PET-OMat-S (machine-learned potential) run on AgGaV2O6 (P4/mmm) finished: volume = 11 Å³ per atom
PET-OMat-S (machine-learned potential) run on Ga6CuRu (P-6m2, hexagonal) finished: volume = 16 Å³ per atom
DFT (PBE) run on HfTi2IrSi4 (Pm), +1.2% biaxial strain in the (001) plane finished: volume = 15 Å³ per atom
PET-OMAD-S (machine-learned potential) run on NbScSi (Fmmm, orthorhombic) finished: volume = 17 Å³ per atom
r²SCAN+D3(BJ) run on ScLi (P4/nmm, tetragonal), 50% unlike-species pairs, P4/nmm ordering finished: volume = 21 Å³ per atom
vdW-DF run on Ir3TiO8 (C2/m, monoclinic), at a pressure of 2.5 GPa finished: volume = 11 Å³ per atom
DFT (PBE) run on ordered Hf0.5Zr0.5NbO4 (C222, orthorhombic) finished: volume = 14 Å³ per atom
DFT (PBE) run on Sn6Cu5Au (C2/m, monoclinic), under biaxial strain of +1.5% in the (010) plane finished: volume = 20 Å³ per atom
AM05+U run on HgMgF3 (Pm-3m, cubic) finished: volume = 13 Å³ per atom
r²SCAN+D3(BJ) run on Cd4SSeTe2 (Pm), at 2 GPa finished: volume = 29 Å³ per atom
DFT (PBEsol) run on HfZrO4 (R-3m), at 8 GPa finished: volume = 10 Å³ per atom
DFT (PBE) run on PtWTa2Si4 (Pm, monoclinic) finished: volume = 15 Å³ per atom
rev-vdW-DF2 run on Si5C7 (Amm2, orthorhombic) finished: volume = 13 Å³ per atom
WC run on WC-type NbN, uniaxially strained by +1% along [0001] finished: volume = 11 Å³ per atom; vs measured: unstrained NbN (P-6m2): volume 10.44 Å³/atom (diffraction)
DFT-LDA run on ordered Ge0.75Si0.25 (P-6m2, hexagonal), uniaxially strained by +3% along [0001] finished: volume = 22 Å³ per atom
DFT (PBEsol) run on Pt8GeSi3 (Imm2), at 4 GPa finished: volume = 15 Å³ per atom
DFT (PBEsol) run on Ga2Mg4O7 (P6_3/mmc, hexagonal) finished: volume = 11 Å³ per atom
SevenNet-0 (machine-learned potential) run on NiPdGe2 (Pmn2_1, orthorhombic), under biaxial strain of +3.6% in the (001) plane finished: volume = 15 Å³ per atom
r2SCAN meta-GGA run on ZrTaWN3 (P3m1), at 20 GPa finished: volume = 10 Å³ per atom
MACE-MPA-0+D3(BJ) (machine-learned potential) run on 2H-WSe2 (P6_3/mmc, hexagonal), uniaxially strained by +0.8% along [1-100] finished: volume = 21 Å³ per atom; vs measured: unstrained WSe2 (P63/mmc): volume 20.26 Å³/atom (diffraction)
DFT (PBE) run on ordered Ba0.5Sr0.5Pd2Bi2 (C2/m, monoclinic) finished: volume = 27 Å³ per atom
DFT (PBEsol) run on ordered Si0.5Ge0.2Sn0.3 (R3m, rhombohedral) finished: volume = 24 Å³ per atom
DFT-LDA run on K2S (Fm-3m) finished: volume = 31 Å³ per atom; vs measured: volume 33.65 Å³/atom (diffraction)
rev-vdW-DF2 run on Al2B2N3As (P-6m2, hexagonal) finished: volume = 16 Å³ per atom
PET-MAD-S 1.6 (machine-learned potential) run on WZrK2Se6 (P4/mmm, tetragonal) finished: volume = 27 Å³ per atom
DFT (PBEsol) run on ScAlO3 (R32) finished: volume = 10 Å³ per atom; vs measured: ScAlO3 (Pnma): volume 9.30 Å³/atom (diffraction)
GFN1-xTB (tight binding) run on SiC (P3m1) finished: volume = 11 Å³ per atom; vs measured: SiC (R3m): volume 10.33 Å³/atom (diffraction)
DFT (PBEsol) run on Nb3HfSi4 (Pmmm, orthorhombic), at a pressure of 8 GPa finished: volume = 15 Å³ per atom
DFT (PBE) run on VNbSi4 (F222, orthorhombic), at a pressure of 2.5 GPa finished: volume = 14 Å³ per atom
DFT (PBEsol) run on MnCoPrSi2 (I-4m2, tetragonal) finished: volume = 15 Å³ per atom
DFT (PBE) run on Fe2AlB2 (Cmmm), +0.5% biaxial strain in the (100) plane finished: volume = 9 Å³ per atom; vs measured: unstrained Fe2AlB2 (Cmmm): volume 9.28 Å³/atom (diffraction)
DFT (PBEsol) run on Sc2AlN3 (P-3m1) finished: volume = 10 Å³ per atom